DFT results

CdHgSe2 [P4/mmm], 1 + 1 superlattice
functional: HSE12s
theoretical band gap: 0.00 eV

MgAgHf2Zr2Pd2 [P4mm, #99], superlattice, 1/1 stacking
functional: HSE06
theoretical band gap: 0.00 eV

Ba2FeRuO6 [Fm-3m, #225]
functional: PBEsol+DMFT
theoretical band gap: 1.03 eV

Bi2VSbO8 [P2/c, #13], superlattice, 2/2 stacking
functional: DD-RSH-CAM
theoretical band gap: 4.31 eV

VPdIr2Pt2 [Cm, #8], superlattice, 2/2 stacking
functional: r²SCAN
theoretical band gap: 0.00 eV

ordered Mg0.5Cd0.5Se [I-42d, #122]
functional: PBEsol
theoretical band gap: 1.47 eV

PdNiGe [P4/nmm, #129]
functional: r²SCAN
theoretical band gap: 0.00 eV

CoIrNiPtCu6 [P1, #1], superlattice, 2/2 stacking
functional: HSE06
theoretical band gap: 0.00 eV

TiAu2 [P6/mmm, #191]
functional: LAK
theoretical band gap: 0.00 eV

BaMgCoGa2 [P4/mmm, #123]
functional: HISS
theoretical band gap: 0.00 eV

BeGa2Te4 [I-4, #82]
functional: PBEsol
theoretical band gap: 0.74 eV

Mg3ZnSe2Te2 [Pmm2]
functional: PBEsol
theoretical band gap: 1.50 eV

YGaSi2 [P4/mmm, #123]
functional: LDA
theoretical band gap: 0.00 eV

Ga2VPO8 [P-4], 1 + 1 superlattice
functional: MS0
theoretical band gap: 4.16 eV

wolframite-type MgWO4 [P2/c, #13]
functional: r²SCAN
theoretical band gap: 3.80 eV
measured: band gap 4.06 eV (wolframite, monoclinic)

Hg2Cd2S2TeSe [R3m, #160], superlattice, 1/1 stacking
functional: PBEsol+D3(BJ)
theoretical band gap: 0.00 eV

ordered Hf0.5Ti0.5S2 [P-3m1, #164], superlattice, 2/2 stacking
functional: rVV10
theoretical band gap: 0.24 eV

Sr2Ca2NiCo3 [Pm, #6], superlattice, 2/2 stacking
functional: BEEF-vdW
theoretical band gap: 0.00 eV

Ti4CO2N [P4/mmm, #123], superlattice, 1/1 stacking
functional: HSE06
theoretical band gap: 0.00 eV

Rh2BiSbS2 [P2_1, #4], superlattice, 2/2 stacking
functional: HSE06
theoretical band gap: 1.14 eV

AgAuCu2Co2Sn2 [Pmmm, #47], superlattice, 2/2 stacking
functional: HSE06
remark: doubtful: the cell isn't fully relaxed
theoretical band gap: 0.00 eV

ordered Mg0.5Cd0.5Te [P-6m2, #187], superlattice, 2/2 stacking
functional: PBEsol
theoretical band gap: 0.00 eV

2H-SiC [P6_3mc, #186]
functional: HSE06
theoretical band gap: 3.18 eV
measured: band gap 3.33 eV (2H)

BaSrOTe [Pma2], 2 + 2 superlattice
functional: PBEsol
theoretical band gap: 1.73 eV

ScN [P4_2/mnm, #136]
functional: B1WC
theoretical band gap: 3.16 eV
measured: ScN (Fm-3m): band gap 0.9 eV

Rb2AlGaS4 [C2, #5], superlattice, 1/1 stacking
functional: TASK
theoretical band gap: 4.82 eV

CuAgP2N4 [P222_1, #17], superlattice, 2/2 stacking
functional: DD-RSH-CAM
theoretical band gap: 4.37 eV

AgGa3As2Se2 [P-4m2]
functional: HLE16
theoretical band gap: 0.71 eV

LaVN2 [P4/mmm]
functional: r²SCAN+rVV10
theoretical band gap: 0.00 eV

K2ZrTiO6 [P2/m, #10], superlattice, 2/2 stacking
functional: r²SCAN
theoretical band gap: 1.97 eV

InSn [P-6m2], 3 + 3 superlattice
functional: HSE06
theoretical band gap: 0.00 eV
measured: InSn (phase not stated): band gap 0 eV (a metal, no gap)

Li4SiGeTe6 [Pmm2, #25], superlattice, 1/1 stacking
functional: HSE06
theoretical band gap: 0.72 eV